DFT results

## lutetium scandium oxide (P6<sub>3</sub>cm)
DFT (r2SCAN) results
formation energy: -3.81 eV/atom

## corundum-type Mg4Ta2O9 (P-3c1)
DFT (r2SCAN) results
formation energy: -3.11 eV/atom

## Sr<sub>11</sub>Cd<sub>6</sub>Sb<sub>12</sub> (C2/m)
DFT (r2SCAN) results
formation energy: -0.99 eV/atom

## Sn<sub>2</sub>Te<sub>2</sub>Se (Pnma)
r2SCAN+rVV10 results
formation energy: -0.27 eV/atom

## CaSm<sub>16</sub>Zn<sub>7</sub>Sb<sub>32</sub> (I-42m)
r2SCAN+rVV10 results
formation energy: -0.85 eV/atom

## Gd3Ni2Ga9 (Immm)
DFT (r2SCAN) results
formation energy: -0.60 eV/atom

## Sm16YbZn7Sb32 (I-42m)
r2SCAN+rVV10 results
formation energy: -0.85 eV/atom

## CuScTe<sub>2</sub> (C2/m)
r2SCAN+rVV10 results
formation energy: -0.91 eV/atom

## InGaTe (Cmcm)
r2SCAN+rVV10 results
formation energy: -0.20 eV/atom

## Sc<sub>2</sub>SiTe (I4<sub>1</sub>/amd)
DFT (r2SCAN) results
formation energy: -1.02 eV/atom

## Sr16Cr7VSb8O48 (I4/m)
r2SCAN+U results
formation energy: -2.62 eV/atom

## BaThN<sub>2</sub> (R-3m)
r2SCAN+rVV10 results
formation energy: -1.46 eV/atom

## Bi<sub>7</sub>ZnGe<sub>8</sub>Te<sub>20</sub> (P3m1)
r2SCAN+D4 results
formation energy: -0.14 eV/atom

## Sc5Rh4Si10 (P4/mbm)
DFT (r2SCAN) results
formation energy: -0.86 eV/atom

## Er2Ti2O7 (Fd-3m)
DFT (r2SCAN) results
formation energy: -3.68 eV/atom

## La<sub>4</sub>Pb<sub>3</sub> (I-43d)
r2SCAN+rVV10 results
formation energy: -0.84 eV/atom
measured: formation enthalpy = -489.1 kJ/mol (300 K, direct isoperibol calorimetry)

## Bi8Se9 (R-3m)
r2SCAN+rVV10 results
formation energy: -0.38 eV/atom
measured: formation enthalpy = -500 kJ/mol, or -0.305 eV/atom (powder, 298 K, EMF of concentration cells)

## Na2BaSi4 (Ima2)
DFT (r2SCAN) results
formation energy: -0.24 eV/atom

## CuGa<sub>2</sub>AsTe<sub>2</sub> (I-4m2)
DFT (r2SCAN) results
formation energy: -0.36 eV/atom

## LiV<sub>54</sub> (P4/mmm), no spin
DFT (r2SCAN) results
formation energy: 0.07 eV/atom

## Sc<sub>15</sub>In<sub>32</sub>SbO<sub>72</sub> (P3)
DFT (r2SCAN) results
formation energy: -2.42 eV/atom

## Gd<sub>2</sub>WO<sub>6</sub> (P2<sub>1</sub>2<sub>1</sub>2<sub>1</sub>)
DFT (r2SCAN) results
formation energy: -3.24 eV/atom
measured: Gd2WO6 (C2/c): formation enthalpy = -2824 kJ/mol

## potassium diuranate (P2<sub>1</sub>/c)
DFT (r2SCAN) results
formation energy: -3.08 eV/atom
measured: K2U2O7 (R-3m): formation enthalpy = -3250.5 kJ/mol, or -3.0627 eV/atom (298.15 K, solution calorimetry)

## Fe<sub>5</sub>Ni<sub>3</sub> (P4/mmm)
DFT (r2SCAN) results
formation energy: -0.06 eV/atom

## Ta<sub>4</sub>MoAs<sub>4</sub> (I4/m)
DFT-PBEsol results
formation energy: -0.54 eV/atom

## CaGa<sub>2</sub>Al<sub>2</sub> (I4/mmm)
DFT (r2SCAN) results
formation energy: -0.41 eV/atom

## Fe31Pd32Cu (I4/mmm)
DFT (r2SCAN) results
formation energy: -0.12 eV/atom

## Zr<sub>4</sub>AlN<sub>2</sub> (P6<sub>3</sub>/mmc)
DFT (r2SCAN) results
formation energy: -1.24 eV/atom

## Nd<sub>2</sub>ZnPtO<sub>6</sub> (P2<sub>1</sub>/c)
DFT (r2SCAN) results
formation energy: -2.42 eV/atom

## ordered CaSe<sub>0.5</sub>S<sub>0.5</sub> (R-3m)
r2SCAN+rVV10 results
formation energy: -2.40 eV/atom

## Mn<sub>5</sub>Co<sub>4</sub>Al<sub>9</sub> (C2/m), no spin
DFT (r2SCAN) results
formation energy: -0.15 eV/atom

## ordered Cd<sub>0.75</sub>Zn<sub>0.25</sub>Se (P-43m)
DFT (r2SCAN) results
formation energy: -0.78 eV/atom